GFN1-xTB (tight binding) predicts that face-centered cubic platinum (-3.6% axial strain along [001] at fixed cross-section) has an energy relative to the unstrained cell of 13.10 meV/atom and a uniaxial stress, positive in tension of -7.559 GPa.
DFT (PBEsol) gives K3Rb3H4Cl2 (C2) an elastic Debye temperature of 217.9 K.
r2SCAN meta-GGA predicts that cubic Sr2TiPtO6 (No. 225) has a lattice constant a of 7.875 Å, a density of 6.994 g/cm³ and a mean distance to the nearest neighbour of 2.116 Å.
DFT (PBEsol) predicts that orthorhombic YCo2In (No. 51) has a density of states within about 0.2 eV of the Fermi level of 1.344 states/eV per atom, a spin polarisation near the Fermi level of -54.84 % and a largest spin moment on one atom of 1.304 μB.
HSE06 hybrid DFT predicts that cubic Cd6Si2NF (No. 225) (in the Ca6Si2NF lattice) has a calculated band gap of 0.00 eV.
BEEF-vdW predicts that tetragonal LaLuK2F8 (No. 123) (remark: doubtful: it includes the strain energy of another functional's geometry) has an energy of formation of -3.77 eV/atom.
DFT (PBEsol) predicts that cubic DyAgCu4 (No. 216) (+1% (111) biaxial strain) (remark: doubtful) has a density of states within about 0.2 eV of the Fermi level of 1.461 states/eV per atom and a spin polarisation near the Fermi level of -61.31 %.
DFT-LDA predicts that C5H13O3P (P21/c) (at 2 GPa) has a calculated smallest direct gap of 5.275 eV.
MACE-MPA-0 (machine-learned potential) predicts that PdNi2InSb (P3m1) (+3% biaxial strain in the (0001) plane) has a volume of 17.5 Å³/atom.
r2SCAN meta-GGA gives AlV3C2N2 (P-6m2) a density of states within about 0.2 eV of the Fermi level of 0.354 states/eV per atom, a spin polarisation near the Fermi level of 25.60 % and a largest spin moment on one atom of 0.744 μB.
DFT (PBEsol) gives orthorhombic ZrNb2Ti3Ge2Si (No. 38) (+1.2% (010) biaxial strain) a volume of 16.6 Å³/atom.
PBEsol+SOC gives L10 CoPt (P4/mmm) (+3% biaxial strain in the (001) plane) a net moment of 1.12 μB/atom. Measurements on unstrained CoPt (P4/mmm) find a net moment of 1.2 μB/atom.
HSEsol gives ReWCr10 (P-1) (+3% biaxial strain in the (001) plane) a calculated band gap of 0.00 eV.
SCAN+rVV10 predicts that tetragonal W8Re (No. 139) has a volume of 15.5 Å³/atom.
DFT (PBEsol) predicts that rhombohedral Nb6Mn7 (No. 166) has a volume of 13.7 Å³/atom.
r2SCAN meta-GGA gives K2PdNiH6 (P-3m1) an elastic constant C33 of 173.6 GPa, an elastic constant C44 of 6.13 GPa and a Poisson's ratio (Hill average) of 0.283.
HSE06 hybrid DFT predicts that monoclinic NbAl6 (No. 12) (-0.8% [001] uniaxial strain) has a calculated band gap of 0.00 eV.
PET-OMAD-S (machine-learned potential) predicts that tetragonal ordered YSe0.8S0.2 (No. 139) has a shear modulus (Hill average) of 27.93 GPa, a Young's modulus (Hill average) of 75.59 GPa, an elastic constant C11 of 125.7 GPa, an elastic constant C12 of 106.2 GPa, an elastic constant C13 of 24.20 GPa and an elastic constant C33 of 211.3 GPa.
SG4 gives monoclinic ordered La4AsSbSe0.5S1.5 (No. 12) a density of states within about 0.4 eV of the Fermi level of 0.439 states/eV per atom.
HSE06 hybrid DFT gives tetragonal Ta5Cr3 (No. 123) (remark: without LO-TO splitting) a top optical phonon of 297 cm-1.
r2SCAN meta-GGA predicts that monoclinic ordered YTa0.5Nb0.5N2O (No. 6) has a calculated band gap of 2.57 eV.
DFT (PBEsol) gives trigonal Ca3Y2MoO9 (No. 164) an energy of formation of -2.81 eV/atom.
DFT (PBEsol) gives hexagonal TiNiGe (No. 187) (in the TiIrGe lattice) a bulk modulus of 108 GPa.
DFT-LDA gives cubic ZnAg7 (No. 225) a calculated band gap of 0.00 eV.